{"formula": "Fe4PtNi", "sg": "P6/mmm", "case": "-1% biaxial strain in the (0001) plane", "xc": "DFT (PBEsol)", "ε_zz (z normal to the (0001) plane) [%]": 0.397}
{"formula": "Pd₆CoAl₂", "sg": "Fmmm, #69", "xc": "DFT (PBEsol)", "remark": "not the ground state", "formation enthalpy [eV per atom]": -0.5}
{"formula": "Ti₄MoAl₃", "sg": "P4/mmm, #123", "xc": "rSCAN", "remark": "doubtful: it includes the strain energy of another functional's geometry", "formation enthalpy [eV per atom]": -0.4}
{"formula": "Zr₂Ta₃NbN₂", "sg": "P4mm, #99", "xc": "PET-OMat-S (machine-learned potential)", "remark": "without LO-TO splitting", "top zone-centre optical mode [cm-1]": 546}
{"formula": "Ba₂AgAuIn", "sg": "Imm2, #44", "xc": "SCAN+rVV10", "average DOS within approximately ±0.4 eV of the Fermi level [states/eV per atom]": 0.590}
{"formula": "rutile WO2", "sg": "P42/mnm", "xc": "r2SCAN+D3(BJ)", "remark": "doubtful", "average DOS within approximately ±0.2 eV of the Fermi level [states/eV per atom]": 0.290, "energy relative to the R3m phase [meV/atom]": 28.40}
{"formula": "MgHf₃C", "sg": "Pm3̄m, #221", "xc": "PET-MAD-S 1.6 (machine-learned potential)", "G_H [GPa]": 84.88, "Hill-averaged Young's modulus [GPa]": 206.5, "c11 [GPa]": 247.9, "c12 [GPa]": 58.05, "c44 [GPa]": 78.77, "ν_H": 0.216}
{"formula": "Sc₂NAs", "sg": "R3̄m, #166", "xc": "DFT (PBEsol)", "Debye temperature derived from elastic moduli [K]": 441.4}
{"formula": "LaScPtFeZn₄", "sg": "Amm2, #38", "xc": "r2SCAN+rVV10", "average DOS within approximately ±0.2 eV of the Fermi level [states/eV per atom]": 0.610, "near-E_F spin polarization [%]": -15.48, "max. atomic spin moment m_s [μ_B]": 2.692}
{"formula": "Mg₂CdY₃Cu₃", "sg": "Amm2, #38", "case": "(001) in-plane biaxial strain of -2.25%", "xc": "MS-PBEl", "average DOS within approximately ±0.2 eV of the Fermi level [states/eV per atom]": 0.755}
{"formula": "PdZrF₆", "sg": "R3̄, #148", "case": "at 1.5 gigapascals", "xc": "r2SCAN meta-GGA", "average DOS within approximately ±0.2 eV of the Fermi level [states/eV per atom]": 1.090}
{"formula": "NbMoWReSe8", "sg": "Pmm2", "xc": "r2SCAN+D3(BJ)", "longest Se bond length in the first coordination shell [Å]": 2.571}
{"formula": "Rb4NaLiB2P4", "sg": "Cm", "xc": "DD-RSH-CAM", "strong-absorption onset (α = 10 μm⁻¹) [eV]": 3.528, "589 nm reflectivity [%]": 14.61, "n at 589 nm": 2.237, "optical extinction coefficient at a wavelength of 589 nm": 0.000, "n at 193 nm": 1.861, "optical extinction coefficient at a wavelength of 193 nm": 1.073}
{"formula": "ScCoF₆", "sg": "R3̄, #148", "xc": "PET-OMat-S (machine-learned potential)", "lowest q = 0 optical phonon frequency ν_opt (minus sign if imaginary) [cm-1]": 96.85}
{"formula": "Rb2MoWCl12", "sg": "R-3m", "case": "+1.5% biaxial strain in the (0001) plane", "xc": "r2SCAN meta-GGA", "theoretical bandgap energy [eV]": 0.0}
{"formula": "Si₂Ge₃C", "sg": "Cm, #8", "xc": "r2SCAN meta-GGA", "average DOS within approximately ±0.2 eV of the Fermi level [states/eV per atom]": 0.064}
{"formula": "V₂AlB₂", "sg": "Cmmm, #65", "xc": "DFT-LDA", "average DOS within approximately ±0.2 eV of the Fermi level [states/eV per atom]": 1.029, "near-E_F spin polarization [%]": 0.40, "max. atomic spin moment m_s [μ_B]": 0.226}
{"formula": "Zr₄CrN₅", "sg": "R3̄m, #166", "case": "+3.6% [0001] uniaxial strain, lateral dimensions fixed", "xc": "PET-OMat-S (machine-learned potential)", "strain energy E_s [meV/atom]": 15.56, "σ_uniaxial (tensile > 0) [GPa]": 12.08}
{"formula": "HfTi₄Te₁₀", "sg": "P3̄m1, #164", "xc": "DFT-LDA", "average DOS within approximately ±0.4 eV of the Fermi level [states/eV per atom]": 0.527}
{"formula": "Cd₃Hg₂STe₄", "sg": "R3m, #160", "xc": "vdW-DF3-opt2", "formation enthalpy [eV per atom]": -0.3}
{"formula": "Sc2TeN", "sg": "P4/mmm", "xc": "DFT (PBEsol)", "Debye temperature derived from elastic moduli [K]": 431.3}
{"formula": "NaCuS", "sg": "Pnma, #62", "case": "constrained to the AgCuS lattice", "xc": "DFT (PBEsol)", "average electron effective mass [m₀]": 0.11}
{"formula": "MnAl6", "sg": "Cmcm", "xc": "PBEsol+DMFT", "largest long-lived d-shell local moment in the paramagnetic state [μ_B]": 0.244, "max. d-shell μ_inst [μ_B]": 1.890, "quasi-particle mass in units of the bare band mass": 1.213}
{"formula": "CoSn₂", "sg": "I4/mcm, #140", "case": "uniaxially strained by +1% along [100]", "lab value": "unstrained CoSn2 (I4/mcm): volume 18.42 Å³/atom (diffraction)", "xc": "SevenNet-0 (machine-learned potential)", "atomic volume [Å^3/atom]": 19}
{"formula": "Mo2As2P", "sg": "Amm2", "xc": "DFT (PBEsol)", "average DOS within approximately ±0.4 eV of the Fermi level [states/eV per atom]": 0.280, "energy measured from that of the Imm2 ordering with an unlike-pair fraction of 30% [meV/atom]": -76.05}
{"formula": "CaAl₂Bi₂", "sg": "P6₃/mmc, #194", "xc": "HSE06 hybrid DFT", "incompressibility [GPa]": 43}
{"formula": "Co3Sn2S2", "sg": "R-3m", "case": "-1.5% biaxial strain in the (10-10) plane", "lab value": "unstrained Co3Sn2S2 (rhombohedral shandite-type kagome, R-3m): ordered moment 0.269 μB (for Co, 2 K, neutron powder diffraction)", "xc": "r2SCAN meta-GGA", "average DOS within approximately ±0.2 eV of the Fermi level [states/eV per atom]": 0.280, "near-E_F spin polarization [%]": 98.21, "max. atomic spin moment m_s [μ_B]": 0.478}
{"formula": "SrAuAs", "sg": "P6̄m2, #187", "xc": "r2SCAN meta-GGA", "length of lattice vector a [Å]": 4.452, "cell parameter along the c axis [Å]": 4.370, "volumetric mass density [g/cc]": 7.958, "⟨d_NN⟩ [Å]": 2.838}
{"formula": "Mn₂FeGaN", "sg": "P4/mmm, #123", "xc": "DFT (PBEsol)", "remark": "doubtful: it relaxed to a cell whose proportions differ from the given one's by over 8%", "atomic volume [Å^3/atom]": 10}
{"formula": "SrNi2O6", "sg": "P-31m", "case": "on the lattice of SrPt2O6", "xc": "r2SCAN meta-GGA", "c44 [GPa]": 27.92, "max. atomic spin moment m_s [μ_B]": 0.287}
{"formula": "MgGeP₂", "sg": "I4̄2d, #122", "case": "(001) in-plane biaxial strain of +1%", "xc": "PET-OMat-S (machine-learned potential)", "atomic volume [Å^3/atom]": 23}
{"formula": "Sr₂Pd₄ZnSi₃", "sg": "P4̄m2, #115", "xc": "WC", "theoretical bandgap energy [eV]": 0.0}